[PET-MAD-S 1.6+D3(BJ) (machine-learned potential)] Li5PS [P4/mmm, #123]: G_VRH = 42.45 GPa, aggregate Young's modulus Y (VRH) = 95.89 GPa, C11 = 115.6 GPa, C12 = -5.77 GPa, C13 = 23.48 GPa, C33 = 75.43 GPa
[PET-OMAD-S (machine-learned potential)] rhombohedral BaTiO3 [R3m]: G_VRH = 52.13 GPa, aggregate Young's modulus Y (VRH) = 135.8 GPa, C11 = 251.9 GPa, C12 = 73.30 GPa, C13 = 37.16 GPa, C33 = 236.2 GPa; vs experiment: BaTiO3 (P4mm): shear modulus 37 GPa (298 K), Young's modulus 118 GPa (ceramic, poled)
[DFT-PBEsol] KSbTe2 [R-3m]: G_VRH = 16.34 GPa, aggregate Young's modulus Y (VRH) = 41.19 GPa, C11 = 54.42 GPa, C12 = 14.22 GPa, C13 = 19.12 GPa
[PET-OMAD-S (machine-learned potential)] Zn2Hg4Se5Te [P3m1, #156]: G_VRH = 14.90 GPa, aggregate Young's modulus Y (VRH) = 40.67 GPa, C11 = 65.78 GPa, C12 = 41.03 GPa, C13 = 37.22 GPa, C33 = 92.50 GPa
[SevenNet-0 (machine-learned potential)] PdCo2Sn4 [R-3m]: G_VRH = 32.25 GPa, aggregate Young's modulus Y (VRH) = 88.48 GPa, C11 = 154.0 GPa, C12 = 100.2 GPa, C13 = 96.71 GPa, C33 = 141.1 GPa
[DFT-PBEsol] Rb2NaRhF6 [Fm-3m]: G_VRH = 24.90 GPa, aggregate Young's modulus Y (VRH) = 63.26 GPa, C11 = 90.49 GPa, C12 = 23.63 GPa, C44 = 20.41 GPa
[DFT-PBEsol] AgSbF6 [R-3, #148]: G_VRH = 4.26 GPa, aggregate Young's modulus Y (VRH) = 9.72 GPa, C11 = 9.20 GPa, C12 = -1.66 GPa, C13 = 5.42 GPa
[DFT-r2SCAN] Ti2Pt2SiGe [P-4m2]: G_VRH = 72.20 GPa, aggregate Young's modulus Y (VRH) = 190.3 GPa, highest Gamma-point phonon wavenumber of the calculated cell = 360.4 cm^-1, ΔE_mix vs. F-43m TiPtGe and F-43m TiPtSi = -1.258 meV/atom, VRH Poisson's ratio = 0.318, longitudinal acoustic velocity (polycrystalline average) = 5.351 km/s
[DFT-PBEsol] zircon-type YAsO4: G_VRH = 56.63 GPa, aggregate Young's modulus Y (VRH) = 149.3 GPa, C11 = 240.3 GPa, C12 = 43.40 GPa, C13 = 93.35 GPa, C33 = 318.5 GPa
[DFT-r2SCAN] CoGa2Se4 [I-42m]: G_VRH = 27.10 GPa, aggregate Young's modulus Y (VRH) = 67.84 GPa, highest Gamma-point phonon wavenumber of the calculated cell = 288.5 cm^-1, maximum local spin moment = 2.385 μ_B, VRH Poisson's ratio = 0.252, longitudinal acoustic velocity (polycrystalline average) = 3.990 km/s
[PET-MAD-S 1.6 (machine-learned potential)] HgBeZnTe3 [P3m1, #156]: G_VRH = 22.26 GPa, aggregate Young's modulus Y (VRH) = 57.45 GPa, C11 = 74.18 GPa, C12 = 28.90 GPa, C13 = 27.34 GPa, C33 = 98.39 GPa
[MACE-MPA-0 (machine-learned potential)] ordered Cd0.375Zn0.625S0.75Se0.25 [P3m1, #156]: G_VRH = 20.33 GPa, aggregate Young's modulus Y (VRH) = 54.40 GPa, C11 = 84.51 GPa, C12 = 41.60 GPa, C13 = 35.55 GPa, C33 = 110.4 GPa
[SevenNet-l3i5 (machine-learned potential)] In3Sc2Au2Zn [P-4m2, #115]: G_VRH = 8.92 GPa, aggregate Young's modulus Y (VRH) = 25.77 GPa, C11 = 92.50 GPa, C12 = 66.54 GPa, C13 = 69.44 GPa, C33 = 97.00 GPa
[SevenNet-0 (machine-learned potential)] HfZrMoZn [P4mm]: G_VRH = 20.74 GPa, aggregate Young's modulus Y (VRH) = 58.79 GPa, C11 = 166.5 GPa, C12 = 127.8 GPa, C13 = 108.2 GPa, C33 = 110.7 GPa
[PET-OMAD-S (machine-learned potential)] NaBiSTe [R3m]: G_VRH = 19.84 GPa, aggregate Young's modulus Y (VRH) = 49.12 GPa, C11 = 62.58 GPa, C12 = 20.04 GPa, C13 = 18.31 GPa, C33 = 45.85 GPa
[PET-OMAD-S (machine-learned potential)] B20 CoSi: G_VRH = 119.9 GPa, aggregate Young's modulus Y (VRH) = 305.7 GPa, C11 = 381.0 GPa, C12 = 149.2 GPa, C44 = 122.6 GPa, VRH Poisson's ratio = 0.275; vs experiment: C11 345.3 GPa (single crystal, 300 K), C12 133.2 GPa (single crystal, 6.5 K, sound velocities), C44 118.5 GPa (single crystal, 6.5 K, sound velocities)